DFT results

Bi$_{2}$Sr$_{4}$O (space group No. 139), non-spin-polarized by r2SCAN -> mass per unit volume 5.88 g cm⁻³, cohesive energy per atom 3.80 eV atom⁻¹
Ta3Ru2IrB3 (space group Pmma) by PBE -> mass per unit volume 14.42 g cm⁻³, formation energy ΔE$_{cp}$ relative to the most competing phases 72 meV per atom, cohesive energy per atom 7.71 eV atom⁻¹, Fermi-level density of states 0.67 per eV per atom
FrFeSn2O6 (space group P-1) by r2SCAN -> maximum atomic magnetic moment μ$_{max}$ 3.88 μB, magnetization 0.00 T, E(lowest non-FM order) − E(FM) -11 meV per magnetic atom
LuTlTe$_{2}$ (space group No. 166) by r2SCAN -> shear modulus of elasticity 21.8 GPa, tensile modulus 54 GPa
Zn2P2S6 (space group C2/m) by HSE06 -> computed minimum direct energy gap 3.58 eV
Li3TaO4 (space group P2/c) by HSE06 -> computed minimum direct energy gap 6.24 eV, mass per unit volume 5.91 g cm⁻³, formation energy ΔE$_{cp}$ relative to the most competing phases -19 meV per atom [measured: Li3TaO4 (alloy, Fm-3m): smallest direct gap = 4.95 eV (diffuse reflectance)]
Be$_{2}$Y$_{3}$LaO$_{8}$ (space group No. 2) by r2SCAN -> net spin moment 0.0 μB/atom
MgNi3H (space group Pm-3m), element: H by r2SCAN -> mean binding energy of hydrogen in the compound 0.43 eV atom⁻¹, H-induced volumetric strain with respect to the empty framework 3.6 %, energy of the fully H-extracted structure relative to competing phases 98 meV per atom, magnitude of the volume change on inserting all its H 3.6 %, average binding energy per H atom 0.43 eV
HgPtF6 (space group R-3m) by HSE06 -> computed band gap E$_{g}$ 3.9 eV
Ta$_{2}$Hf$_{4}$O$_{13}$ (space group No. 2) by r2SCAN -> net spin moment 0.0 μB/atom
MnRuBr5 (space group P1) by r²SCAN+U+rVV10 -> maximum atomic magnetic moment μ$_{max}$ 4.44 μB, magnetization 0.00 T, E(lowest non-FM order) − E(FM) -30 meV per magnetic atom
α-AlLiSi$_{2}$O$_{6}$, non-spin-polarized by r2SCAN -> mean atomic volume 10 Å³ per atom [measured: AlLiSi2O6 (C2/c): volume = 9.71 Å³/atom (293 K, diffraction)]
Co$_{4}$LiCsAs$_{4}$ (space group No. 123) by r2SCAN -> bulk modulus 63 GPa
potassium niobium oxide (space group No. 221) by PBE -> computed band gap E$_{g}$ 1.5 eV
BaPtTe (space group P63/mmc) by PBE -> net spin moment 0.0 μB/atom
Y2ThS4 (space group P4/mmm) by r2SCAN -> mean atomic volume 25 Å³ per atom